When Si2CN4 [Aea2] is calculated with HSE06 hybrid DFT, the theoretical VBM–CBM gap is 5.8 eV.

We ran PBE0 on SnBi4S7 [P-3m1] (uniaxial strain ∥ [11-20]: +1.2%) and found that its theoretical VBM–CBM gap is 1.6 eV.

We ran HISS on YTe [P4/nmm] and found that its theoretical VBM–CBM gap is 0.0 eV. Measurements on YTe (Fm-3m) find a band gap of 0 eV (a metal, no gap).

When Pb2Ge3 [Imma] is calculated with HSE06 hybrid DFT, the theoretical VBM–CBM gap is 0.0 eV.

We ran WC on La6BiPSe4 [C2/m] and found that its theoretical VBM–CBM gap is 0.0 eV.

When ordered Ba1.5Sr0.5BiInS5 [Cm] is calculated with r2SCAN meta-GGA, the theoretical VBM–CBM gap is 1.8 eV.

When MgSiP2 [Cm] is calculated with DFT (PBEsol), the theoretical VBM–CBM gap is 0.2 eV. Experiment gives MgSiP2 (I-42d) a band gap of 2.2 eV.

We ran r2SCAN meta-GGA on MnPt5 [Cmmm] (-2% biaxial strain parallel to (010)) and found that its theoretical VBM–CBM gap is 0.0 eV.

When CsAu2Cl2I [P21/m] is calculated with evGW@r²SCAN, the theoretical VBM–CBM gap is 2.6 eV.

When Na2Pd3 [C2/m] is calculated with HISS, the theoretical VBM–CBM gap is 0.0 eV.

We ran TPSS on Ti2Nb3 [R-3m] (in the Ti2W3 lattice) and found that its theoretical VBM–CBM gap is 0.0 eV.

When ordered Hg0.125Cd0.125Zn0.75Se [P-42m] is calculated with HSE06 hybrid DFT, the theoretical VBM–CBM gap is 1.8 eV.

When 2H-WS2 [P63/mmc] is calculated with HSE06+D3, the theoretical VBM–CBM gap is 1.7 eV. In experiments on it, the band gap is 1.35 eV (2H, bulk).

We ran optB88-vdW on ScWB2 [Amm2] and found that its theoretical VBM–CBM gap is 0.0 eV.

When VRuTaO6 [P42nm] is calculated with LC-ωPBE (remark: doubtful), the theoretical VBM–CBM gap is 6.6 eV.

When TaTiNb4Si4 [P4/m] (-0.5% biaxial strain in the (001) plane) is calculated with LDA (VWN), the theoretical VBM–CBM gap is 0.0 eV.

We ran HSE06 hybrid DFT on SrMg2Zn2Ga2 [R-3m] and found that its theoretical VBM–CBM gap is 0.0 eV.

We ran DFT (PBEsol) on NiYSe [Amm2] and found that its theoretical VBM–CBM gap is 0.0 eV.

We ran MS1 on Ti2N2O [I4/mmm] and found that its theoretical VBM–CBM gap is 1.1 eV.

When Ni2PdSn [P4/mmm] is calculated with SOGGA11, the theoretical VBM–CBM gap is 0.0 eV.

When HfZr2PbO8 [I-42m] (under 5 GPa pressure) is calculated with r²SCANh, the theoretical VBM–CBM gap is 3.5 eV.

When Zr2Ni2Si [Immm] is calculated with r2SCAN meta-GGA, the theoretical VBM–CBM gap is 0.0 eV.

When Al2Si2O7 [C2/m] is calculated with HSE06 hybrid DFT, the theoretical VBM–CBM gap is 7.4 eV.

We ran RS-DDH on ordered Ga0.25Al0.75N [P-43m] ((001) plane strained biaxially by +1.5%, remaining dimensions unchanged) and found that its theoretical VBM–CBM gap is 4.9 eV. When Ga0.25Al0.75N (alloy, wurtzite, P63mc) is measured, the band gap is 5.25 eV (film, 300 K, deep-UV photoluminescence).